First-principles data

PBE gives Au1 Br6 Cs2 In1 (space group I4/mmm, no. 139) (using the Cs₂AgInBr₆ cell parameters) a calculated min. direct gap of 0.973 eV.
Experiment gives LiCl (Fm-3m) a band gap of 9.4 eV (rock salt, mostly low-temperature values). LDA predicts that rock-salt LiCl has a calculated min. direct gap of 6.513 eV.
HSE06@PBE predicts that Cd3 Mg3 S5 Se1 (space group P3m1, no. 156) (strained +2.25% in shear between [11̄00] and [112̄0]) has a calculated min. direct gap of 2.490 eV.
LDA predicts that Ag1 Cl6 Cs2 Y1 (space group Fm3̄m, no. 225) has a calculated min. direct gap of 3.975 eV.
Measurements on BaSe (NaCl type, Fm-3m) at ambient pressure find a smallest direct gap of 3.66 eV (single crystal, 2 K, direct gap at X point). GW (G0W0@LDA) predicts that rock-salt BaSe (under 1 GPa pressure) has a calculated min. direct gap of 3.231 eV.
In the lab, Mg0.5Zn0.5O (alloy, P63mc) shows a band gap of 4.5 eV (film). PBEsol predicts that ordered Mg₀.₅Zn₀.₅O (space group P3m1, no. 156) has a calculated min. direct gap of 1.825 eV.
HSE06 predicts that As1 Na1 Se1 Te1 (space group P3m1, no. 156) has a calculated min. direct gap of 0.909 eV.
HSE06 gives a sheet of InGaS2 a calculated min. direct gap of 2.824 eV.
Experimentally, GeO2 (rutile, P42/mnm) at ambient pressure has a band gap of 4.68 eV. HSE06@PBE predicts that beta-quartz GeO₂ (under 12 GPa pressure) has a calculated min. direct gap of 5.392 eV.
PBE0@PBE gives ordered Hf₀.₅Zr₀.₅SiO₄ (space group I4̄m2, no. 119) ((001)-plane biaxial strain: +3%) a calculated min. direct gap of 7.918 eV.
HSEsol predicts that ordered In₀.₅Ga₀.₅P₀.₅As₀.₅ (space group P3m1, no. 156) has a calculated min. direct gap of 0.378 eV.
HSE06@PBE predicts that alpha-quartz BeF₂ (space group P3₁21, no. 152) has a calculated min. direct gap of 10.61 eV.
HSEsol predicts that Al1 B1 N2 (space group P3m1, no. 156) has a calculated min. direct gap of 2.852 eV.
r²SCAN gives O6 Pb2 Sc1 Ta1 (space group Amm2, no. 38) a calculated min. direct gap of 3.243 eV.
revTPSS gives ordered Hf₀.₂₅Zr₀.₇₅O₂ (space group Cmmm, no. 65) a calculated min. direct gap of 3.451 eV.
LDA predicts that MoCrS2Se2 (space group P3m1) (-2.4% biaxial strain in the (0001) plane) has a calculated min. direct gap of 0.806 eV.
HSE06@PBE gives In1 Nb1 O4 (space group I4₁md, no. 109) (under 15 GPa pressure) a calculated min. direct gap of 4.438 eV.
HSE06 gives Y3NiAlS7 (space group P63) (spins alternating (0001) planes) a calculated min. direct gap of 2.782 eV and a maximum local spin moment of 1.463 μB.
HSE06@PBE predicts that ordered GaTe₀.₁₂₅Se₀.₈₇₅ (space group P3m1, no. 156) (uniaxial [112̄0] strain of +1.5%, laterally clamped) has a calculated min. direct gap of 1.099 eV.
HSE06@PBE predicts that ordered K₀.₅Cs₀.₅Cl₀.₅I₀.₅ (space group P4/mmm, no. 123) (under 2 GPa pressure) has a calculated min. direct gap of 5.059 eV.
PBEsol predicts that Hf1 O8 Si1 Sn2 (space group Cmm2, no. 35) has a calculated min. direct gap of 1.979 eV.
r²SCAN gives Al2 N4 Sc1 Y1 (space group R3̄m, no. 166) a calculated min. direct gap of 2.001 eV.
In the lab, Bi2 S3 (Pnma) shows a smallest direct gap of 1.7 eV (electrodeposited film). HSE06 predicts that Bi2 S3 (space group Pnma, no. 62) (uniaxial [010] strain of +2%, laterally clamped) has a calculated min. direct gap of 1.852 eV.
PBEsol predicts that Al2 As3 Ga1 (space group I4̄m2, no. 119) (using the GaAl₂P₃ cell parameters) has a calculated min. direct gap of 1.417 eV.
HSE06@PBE gives Na2 O2 Pt1 (space group Immm, no. 71) ((001)-plane biaxial strain: -2.4%) a calculated min. direct gap of 3.314 eV.
PBEsol+D3(BJ) predicts that Cd2 Mg1 S3 (space group Imm2, no. 44) (using the MgCd₂Se₃ cell parameters) has a calculated min. direct gap of 1.283 eV.
PBEsol predicts that ordered Cd₀.₅Zn₀.₅Te (space group Pmm2, no. 25) ((001) in-plane biaxial strain of +1.5%, no out-of-plane cell relaxation) has a calculated min. direct gap of 0.657 eV.
When ZrO2 (P21/c) is measured, the smallest direct gap is 5.3 eV (monoclinic, electron energy loss spectroscopy). HSE06@PBE predicts that monoclinic ZrO₂ (space group P2₁/c, no. 14) has a calculated min. direct gap of 5.592 eV.
PBE0 predicts that InBAl2As4 (space group Pm) has a calculated min. direct gap of 1.932 eV.
MS2 gives ordered Na₀.₇₅Li₀.₂₅S (space group P3̄m1, no. 164) ((0001)-plane biaxial strain: +2.4%) a calculated min. direct gap of 2.141 eV.
HSE06@PBE gives ordered Cd₀.₅Zn₀.₅Se₀.₅Te₀.₅ (space group Pmm2, no. 25) ((001)-plane biaxial strain: -1%) a calculated min. direct gap of 1.491 eV.
HSE06 predicts that Br12 Pt1 Rb4 Ti1 (space group P3̄m1, no. 164) has a calculated min. direct gap of 2.425 eV.